Simulation summary

compound  symmetry  case  theory  remark  result  lab value
ZrHfC2  R-3m, #166  neutral Zr_{Hf} defect, 28-atom supercell, elemental reference states  PBE+rVV10L  doubtful: it includes the strain energy of another functional's geometry  formation enthalpy 0.21 eV  -
InAu3  Fmmm, #69  -  PBE+D3(BJ)  -  electronic density of states near the Fermi level (within about 0.4 eV) 0.280 states/eV per atom  -
4H-SiC  P63mc  neutral C-on-Si antisite (site 2 of 2), 32-atom cell  PBE+D3(BJ)  -  calculated maximum gap around the Fermi energy 1.479 eV; calculated electronic gap between occupied and empty levels 1.479 eV  undoped SiC (4H, P63mc): band gap = 3.2 eV (scanning tunnelling spectroscopy)
SiSn  P1, #1  neutral H_{i} defect, 32-atom simulation cell  DFT (LDA)  -  greatest distance moved by any host atom 0.523 Å  -
Ni4HfAsP  Cmmm, #65  -  revTPSS  doubtful: it includes the strain energy of another functional's geometry  ΔE_f -0.69 eV atom⁻¹  -
NiFeLi2O4  I-4m2, #119  -  PET-OMat-S (machine-learned potential)  without LO-TO splitting  maximum zone-center phonon frequency (no LO-TO splitting) 518 1/cm  -
Ga5InTe6  Cm, #8  -  PBE+D3(BJ)  -  a-axis length 17.42 Å; b lattice parameter 4.135 Å; cell length c 10.46 Å  -
A15 AuZr3  -  -  DFT-PBEsol  -  ΔE_f -0.39 eV atom⁻¹  -
silver nitrite  Imm2, #44  2D sheet, 1 monolayer  optB88-vdW  -  E_vac − E_VBM 6.53 eV  -
PbSnSi2Ge4  Fmm2, #42  -  DFT-PBEsol  -  average distance between Pb and its 4 nearest neighbours 2.649 Å  -
ZrSi2  Cmcm  neutral Zr vacancy, 30-atom cell, Si-rich  DFT (r2SCAN)  -  formation enthalpy 2.03 eV  -
Mg2Cd4S3Se3  P-3m1, #164  Ag_{Cd} defect (next to 3 S and 3 Se), with 8.33% silver  DFT-PBE  doubtful  electronic density of states near the Fermi level (within about 0.4 eV) 0.167 states/eV per atom  -